First-principles data

PdCo3Si4 (space group R3), Ga_Si (next to 6 Co, 1 Pd and 6 Si), 12.5% Ga-doped | GGA-PBEsol | a-axis lattice constant: 6.339 Å | c-axis lattice parameter: 7.929 Å | average bond length at the dopant site (13 nearest neighbors): 2.624 Å | relative change in volume per atom: 1.255 %
WMoSi4, (100) film, about 8 Å thick ({001} on the underlying tetragonal axes), with As for the outermost Si | AM05 | calculated band gap: 0.00 eV
ZrOs (space group Pm-3m), (110) surface, 7.0 Å film | GGA-PBE | workfunction: 4.41 eV
Cu3Al, thin (111)-oriented layer, ~8 Å thick, outermost Al replaced by Fe | revPBE | magnetization M: 0.39 Bohr magnetons per atom
perovskite yttrium chromite(100) surface, film 8.4 angstroms in thickness | r²SCAN (remark: not the ground state) | largest single-site spin moment (m_max): 2.826 Bohr magnetons
zinc-blende boron nitride(110) surface, film 6.4 angstroms in thickness | MACE-MPA-0 (machine-learned potential) | γ_surf: 2.82 J m-2
ordered WS0.25Se1.75 (space group P3m1), neutral V_W (site 3 of 4), cell size N_atoms = 36 | PBE+D3(BJ) (remark: doubtful) | net spin magnetic moment per cell: 0.237 Bohr magnetons | largest single-site spin moment (m_max): 0.046 Bohr magnetons
Al4CuRu (space group I422) | GGA-PBEsol | mean density of states in a window of roughly ±0.2 eV centred on E_F: 0.498 states/eV per atom
ordered Ga0.4Al0.6Sb0.8As0.2 (space group R3m) | GGA-PBE | mean atomic volume: 28.8 Å³ per atom
MgZn3Te4 (space group P-43m) | GGA-PBEsol | calculated largest energy gap near the Fermi level: 1.161 eV | calculated energy of the lowest unoccupied state relative to the highest occupied state: 1.161 eV; vs measured: MgZn3Te4 (alloy, F-43m): band gap = 2.4 eV (UV-vis-NIR transmittance)
ordered Al0.5In0.5N (space group Cm), As_N (site 4 of 4), 1/16 substitution | revTPSS (remark: doubtful: it includes the strain energy of another functional's geometry) | substitution energy: 2.55 eV
TaVC2(110) surface (space group P4/mmm), film 4.3 angstroms in thickness | LDA | workfunction: 3.81 eV
AuLi3H4O4 (space group Cm), 2D sheet, number of layers: 1 | rSCAN (remark: doubtful: it includes the strain energy of another functional's geometry) | heat of formation: -1.22 eV per atom
Mo4Ta (space group Fmmm) | SevenNet-l3i5 (machine-learned potential) | mean atomic volume: 16.3 Å³ per atom
SnSi3C4 (space group R3m), (11-20) surface, 6.4 Å film | HSEsol | E_vac − E_VBM: 5.78 eV
MoWTaP3 (space group Amm2) | PET-OMat-S (machine-learned potential) | softest optical mode frequency at q = 0 (negative if unstable): 81.96 1/cm